- Y2ZnIn in P4/mmm, +1.2% uniaxial strain along [001]: r²SCAN lattice constant a 3.618 Å, lattice constant c 7.506 Å, density 6.049 g/cm³, mean distance to the nearest neighbour 3.135 Å, shortest distance from Y to its first shell of neighbours 3.095 Å, longest distance from Y to its first shell of neighbours 4.023 Å
- Zr3TiN4 in Pmm2: r²SCAN lattice constant a 3.132 Å, lattice constant b 5.405 Å, lattice constant c 5.415 Å, density 6.841 g/cm³, mean distance to the nearest neighbour 2.235 Å
- YSc₄AlN₆ in Pmmm, No. 47: HSE lattice constant a 3.164 Å, lattice constant b 4.542 Å, lattice constant c 9.528 Å, density 4.605 g/cm³, mean distance to the nearest neighbour 2.205 Å
- SnH₄ in C2/c, No. 15, P = 2 GPa: HSE06+D3 lattice constant a 8.397 Å, lattice constant b 4.155 Å, lattice constant c 8.390 Å, density 3.292 g/cm³, mean distance to the nearest neighbour 1.700 Å, shortest distance from H to its first shell of neighbours 1.700 Å [measured: SnH4 (C2/c): a = 8.874, b = 4.547, c = 8.757 Å (5 K, neutron powder diffraction, on the paper's own axes)]